* CdZn5S4Se2 (space group No. 156), at 1 GPa: DD-RSH-CAM computed min. direct gap 3.164 eV
* TiPt2S2Se4 (space group C2/m), on the lattice of HfPt2S2Se4: rVV10 computed min. direct gap 0.293 eV
* sulvanite-type Cu3VTe4 (space group No. 215): r²SCAN computed min. direct gap 1.011 eV
* zinc-blende ZnSe (space group F-43m), +3% uniaxial strain along [111]: DSH computed min. direct gap 2.650 eV; vs measured: unstrained ZnSe (F-43m): band gap 2.7 eV (bulk)
* InAl2As3 (space group No. 44), -1.2% biaxial strain in the (001) plane: LDA computed min. direct gap 0.919 eV
* wolframite-type ScTaO4: HSE12s+SOC computed min. direct gap 6.199 eV
* NaLiCdO2 (space group C2/m), +1.5% biaxial strain in the (001) plane: r²SCAN computed min. direct gap 1.484 eV
* Zn3PCl3 (space group No. 6): BEEF-vdW computed min. direct gap 1.736 eV
* KCuO (space group No. 139), -3% biaxial strain in the (001) plane: HSE computed min. direct gap 2.958 eV, strain energy per atom 9.405 meV atom⁻¹, mean in-plane stress σ∥ (positive = tensile) -2.661 GPa
* RuTeSe (space group Pmn21): r²SCAN50 computed min. direct gap 3.808 eV
* SrSn4Se5 (space group Immm), -3% uniaxial strain along [010], other dimensions held: LAK computed min. direct gap 0.420 eV
* AlB2P3 (space group No. 156): HSE computed min. direct gap 2.255 eV
* SrZnO2 (space group No. 63), on the lattice of BaZnO2: r²SCAN computed min. direct gap 2.145 eV; vs measured: SrZnO2 (Pnma): band gap 3.95 eV (nanostructure, optical absorption edge)
* AcAgOSe (space group No. 129), +1% biaxial strain in the (110) plane: HSE computed min. direct gap 1.937 eV
* ZnTe: LDA computed min. direct gap 1.333 eV; vs measured: band gap 2.25 eV (zinc blende)
* AlB2N3 (space group No. 115), +1.5% biaxial strain in the (001) plane, other dimensions held: HSE computed min. direct gap 4.594 eV, strain energy per atom 7.212 meV atom⁻¹, mean in-plane stress σ∥ (positive = tensile) 10.78 GPa